With PBEsol, we obtain for Al₂MoNi (space group Fm3̄m) (+1% (001) biaxial strain) a density of 6.445 g/cm³, an average nearest-neighbor distance of 2.594 angstrom, a shortest Mo–neighbor distance in the first coordination shell of 2.594 angstrom, a distance from molybdenum to the furthest atom in its first coordination sphere of 2.594 angstrom and a lattice strain perpendicular to the (001) planes of -1.150 %.
With LDA, we obtain for tetragonal iron disilicide (-1.6% (001) biaxial strain) an electronic density of states near the Fermi level (within about 0.2 eV) of 0.370 states/eV per atom, an average vF of 2.713 10⁵ m/s, an energy difference ΔE with respect to the unstrained lattice of 8.462 meV per atom and a mean in-plane normal stress in the tension-positive convention of -7.179 GPa.
Calculations on AlBaCu₂ (space group R3̄m) with AM05 yield a calculated bandgap of 0.00 eV.
Calculations on Cl₂FSrTl (space group P2₁/m) with r2SCAN+rVV10 yield a CBM effective mass of 0.69 mₑ.
With PBEsol, we obtain for AgBaS₂ScSe (space group Cmcm) (at a pressure of 2 GPa) a volume per atom of 22.2 A^3/atom.
With r2SCAN, we obtain for CoFe₂NiP₄Pd₄ (space group I4̄2m) ([100]–[001] shear strain: +2.25%) a lowest zone-centre optic mode frequency (negative when imaginary) of 59.55 1/cm.
Calculations on BSeCl (space group Amm2) with RS-DDH yield a calculated bandgap of 3.80 eV.
Calculations on α-bismuth trioxide (+0.8% (001) biaxial strain) with PBEsol yield a volume per atom of 16.5 A^3/atom. In experiments on unstrained Bi2O3 (P21/c), the volume is 16.47 Å³/atom (diffraction).